{"formula": "orthorhombic Mo2AsP", "sg": "Pmc21", "xc": "GGA-PBEsol", "elastic Debye temperature [K]": 480.5}
{"formula": "hexagonal Ag3AlB8", "sg": "P6/mmm", "xc": "r²SCAN", "density of states within about 0.4 eV of the Fermi level [states/eV per atom]": 0.214}
{"formula": "Co3CuAl2", "sg": "P4mm", "case": "+3% biaxial strain in the (001) plane, other dimensions held", "xc": "HSE06", "density of states within about 0.2 eV of the Fermi level [states/eV per atom]": 0.264, "spin polarisation near the Fermi level [%]": -14.90, "largest spin moment on one atom [μB]": 1.900, "energy relative to the unstrained cell [meV/atom]": 12.73, "mean in-plane stress, positive in tension [GPa]": 6.078}
{"formula": "tetragonal Ti3Ir2Pt", "sg": "P4/mmm", "case": "-1.2% biaxial strain parallel to (001)", "xc": "PET-OMAD-S (machine-learned potential)", "remark": "without LO-TO splitting", "highest zone-center phonon frequency [cm⁻¹]": 295}
{"formula": "hexagonal Cd2MnS3", "sg": "P63mc", "case": "+1% biaxial strain parallel to (11-20)", "xc": "HSE06", "remark": "not the ground state", "largest spin moment on one atom [μB]": 4.539, "energy relative to the unstrained cell [meV/atom]": 1.279, "mean in-plane stress, positive in tension [GPa]": 0.841}
{"formula": "hexagonal AuZn", "sg": "P-6m2", "xc": "HSE12s", "volume [Å³ per atom]": 18.9, "observed": "AuZn (Pm-3m): volume = 16.23 Å³/atom (diffraction)"}
{"formula": "orthorhombic PtZn2Al", "sg": "Pmmn", "xc": "GGA-PBEsol", "resistivity at 300 K [μΩ cm]": 11.7}
{"formula": "cubic Pd4SnBi", "sg": "F-43m", "xc": "HSE06", "density of states within about 0.2 eV of the Fermi level [states/eV per atom]": 0.881}
{"formula": "Nb2V2C3", "sg": "R3m", "xc": "GGA-PBEsol", "remark": "without LO-TO splitting", "highest zone-center phonon frequency [cm⁻¹]": 667}
{"formula": "orthorhombic InAuSb2", "sg": "Cmmm", "xc": "mBEEF", "density of states within about 0.2 eV of the Fermi level [states/eV per atom]": 0.534, "mean Fermi velocity [10⁵ m/s]": 7.157}
{"formula": "rhombohedral TiNb4", "sg": "R-3m", "xc": "PET-OMat-S (machine-learned potential)", "volume [Å³ per atom]": 18.1}
{"formula": "tetragonal Hf3ZrSn2", "sg": "P-4m2", "case": "-1% biaxial strain parallel to (001)", "xc": "GGA-PBEsol", "volume [Å³ per atom]": 21.6}
{"formula": "trigonal In3Al3Sb2As4", "sg": "P3m1", "case": "-3% biaxial strain parallel to (11-20)", "xc": "r²SCAN", "remark": "without LO-TO splitting", "highest zone-center phonon frequency [cm⁻¹]": 387}
{"formula": "trigonal Mg2SeTe", "sg": "P3m1", "case": "-1% biaxial strain parallel to (0001)", "xc": "QSGW", "calculated band gap [eV]": 3.69}
{"formula": "orthorhombic Cu2SnO3", "sg": "Imm2", "xc": "HSE06", "calculated band gap [eV]": 0.00}
{"formula": "LiAgB2O4", "sg": "I-4", "xc": "HSE06", "calculated smallest direct gap [eV]": 5.302}
{"formula": "Au2AgZn", "sg": "R-3m", "xc": "r2SCAN+D3(BJ)", "lowest optical phonon at the zone centre (negative if imaginary) [cm⁻¹]": 43.89}
{"formula": "monoclinic GaAl3N2P2", "sg": "Pm", "case": "+4.5% uniaxial strain parallel to [001]", "xc": "revM06", "calculated band gap [eV]": 2.74}
{"formula": "trigonal InAl3SbAs3", "sg": "P3m1", "case": "-1.5% biaxial strain parallel to (10-10)", "xc": "optB88-vdW", "calculated smallest direct gap [eV]": 0.385}
{"formula": "V5Mo", "sg": "P-3m1", "case": "+1.2% biaxial strain in the (0001) plane", "xc": "r2SCAN+D3(BJ)-ATM", "volume [Å³ per atom]": 13.5}
{"formula": "monoclinic SrZnGa2O5", "sg": "C2", "xc": "DD-PBE0", "calculated smallest direct gap [eV]": 4.354}
{"formula": "orthorhombic Pd9AlIn2", "sg": "Immm", "xc": "r2SCAN+rVV10", "formation energy [eV per atom]": -0.55}
{"formula": "YTlSSe", "sg": "P-6m2", "case": "-2.4% uniaxial strain along [0001]", "xc": "PET-MAD-S 1.6 (machine-learned potential)", "volume [Å³ per atom]": 27.3}
{"formula": "tetragonal ZnMoPt6", "sg": "P4/mmm", "xc": "PET-OMAD-S (machine-learned potential)", "elastic constant C44 [GPa]": 114.8, "Poisson's ratio (Hill average)": 0.331, "longitudinal speed of sound in a polycrystal [km/s]": 4.497, "transverse speed of sound in a polycrystal [km/s]": 2.261, "elastic Debye temperature [K]": 308.0}
{"formula": "Ga3Al3Te2SeS3", "sg": "P31m", "xc": "r2SCAN+D3(BJ)", "formation energy [eV per atom]": -0.73}
{"formula": "hexagonal Sb2Te", "sg": "P-3m1", "case": "+0.75% biaxial strain parallel to (10-10)", "xc": "vdW-DF-cx", "calculated band gap [eV]": 0.00}
{"formula": "cubic rubidium hexafluoroplatinate(IV) (Rb2PtF6)", "sg": "Fm-3m", "xc": "CHGNet 0.3.0 (machine-learned potential)", "volume [Å³ per atom]": 18.9}
{"formula": "Si4C3Ge", "sg": "P-43m", "case": "at 1.5 GPa", "xc": "MS1", "volume [Å³ per atom]": 12.6}
{"formula": "InGa2TeSe2", "sg": "P3m1", "case": "+1.2% biaxial strain in the (0001) plane", "xc": "MACE-MPA-0+D3(BJ) (machine-learned potential)", "lowest optical phonon at the zone centre (negative if imaginary) [cm⁻¹]": 17.34}
{"formula": "tetragonal RuNi2Al2Ge", "sg": "I4/mmm", "xc": "r²SCAN", "density [g/cm³]": 7.730, "mean distance to the nearest neighbour [Å]": 2.513, "lattice constant a [Å]": 4.182, "lattice constant c [Å]": 16.95, "mean distance from Al to its 14 nearest neighbours [Å]": 2.685, "mean distance from Ge to its 14 nearest neighbours [Å]": 2.702}
{"formula": "tetragonal SrPtSn", "sg": "P4/nmm", "xc": "GGA-PBEsol", "remark": "without LO-TO splitting", "highest zone-center phonon frequency [cm⁻¹]": 153}
{"formula": "KAuCdS2", "sg": "P2/c", "xc": "r²SCAN", "remark": "without LO-TO splitting", "highest zone-center phonon frequency [cm⁻¹]": 339}